DFT results

- cotunnite-type BaH2: DFT (PBEsol) volume 17.5 Å³ per atom [experimental value: volume = 18.54 Å³/atom (diffraction)]
- WMoSe4 (tungsten molybdenum selenide), 2D slab, constrained to the WMoS4 lattice: r2SCAN+rVV10 ionization potential 5.29 eV
- Ba2SbF [P4/mmm]: DFT (PBEsol) shear modulus (Hill average) 22.95 GPa, Young's modulus (Hill average) 56.76 GPa, elastic constant C11 73.03 GPa, elastic constant C12 30.98 GPa, elastic constant C13 13.96 GPa, elastic constant C33 63.53 GPa
- TiTaMo4 [P2/m], -0.75% biaxial strain in the (001) plane: r2SCAN meta-GGA volume 15.9 Å³ per atom
- L12 NiAu3 [Pm-3m], +1.5% uniaxial strain along [110]: EAM (force field) energy relative to the unstrained cell 1.141 meV/atom, uniaxial stress, positive in tension 1.512 GPa
- AuCuV2S4 (gold copper vanadium sulfide) [P-6m2]: PET-OMat-S (machine-learned potential) bulk modulus 89 GPa
- FeSO4 [Cmcm]: DFT (PBEsol) (remark: doubtful) density of states within about 0.4 eV of the Fermi level 0.388 states/eV per atom, spin polarisation near the Fermi level -100 %
- Ge3Sn [P3m1]: DFT-LDA theoretical band gap 0.00 eV
- rock-salt VC [Fm-3m]: PET-OMat-S (machine-learned potential) volume 9.0 Å³ per atom [experimental value: volume = 9.14 Å³/atom (diffraction)]
- Sr2ScTaO6 (strontium scandium tantalum oxide) [Amm2], shear strain of +3.6% between the [001] and [100] directions: DFT (PBEsol) (remark: doubtful) hole mass (harmonic mean over directions) 1.528 m_e
- MgZnSe2 [P-4m2]: PET-MAD-S 1.6 (machine-learned potential) lowest optical phonon at the zone centre (negative if imaginary) 78.67 cm⁻¹
- Ca3Cd8 [Im-3m], on the lattice of Ca3Au8: r2SCAN meta-GGA theoretical band gap 0.00 eV
- Sn2GeSi [Pm], under uniaxial strain of -2% in the [001] direction: r2SCAN meta-GGA volume 27.6 Å³ per atom
- romarchite (SnO): r2SCAN+D3(BJ) density 6.497 g/cm³, mean distance to the nearest neighbour 2.221 Å, lattice constant a 3.800 Å, lattice constant c 4.768 Å, mean distance from the Sn site to its 4 nearest neighbours 2.221 Å [experimental value: density = 6.45 g/cm³ (tP4), a = 3.804, c = 4.826 Å (tetragonal PbO (B10) type)]
- PtSeS [P-3m1]: PBE+D3(BJ) elastic constant C44 48.82 GPa, Poisson's ratio (Hill average) 0.213
- Cd4Hg4Te7Se [P3m1], +2.4% biaxial strain in the (10-10) plane, other dimensions held: DFT (PBEsol) mean distance to the nearest neighbour 2.805 Å, shortest distance from Se to its first shell of neighbours 2.709 Å, longest distance from Se to its first shell of neighbours 2.744 Å
- vacancy-ordered double perovskite SnCs2Cl6: PET-OMat-S (machine-learned potential) lowest optical phonon at the zone centre (negative if imaginary) 37.32 cm⁻¹
- HoVPd intermetallic [P-62m]: DFT (PBE) volume 19.6 Å³ per atom
- ZrZn4P2As2 [P4/mmm]: rev-vdW-DF2 density of states within about 0.2 eV of the Fermi level 0.180 states/eV per atom
- SiGe7 [P3m1]: PET-MAD-S 1.6 (machine-learned potential) elastic constant C44 33.51 GPa
- MnAg3 intermetallic [Pmm2]: DFT (PBE) volume 17.2 Å³ per atom
- MgZrRuIn intermetallic [P4mm]: DFT (PBEsol) density of states within about 0.2 eV of the Fermi level 0.516 states/eV per atom, mean Fermi velocity 4.156 10⁵ m/s
- Sc3TiN4 [Pm-3m]: DFT (PBEsol) lowest optical phonon at the zone centre (negative if imaginary) 235.8 cm⁻¹
- La8Te (lanthanum telluride) [P-62m]: DFT (PBEsol) volume 33.8 Å³ per atom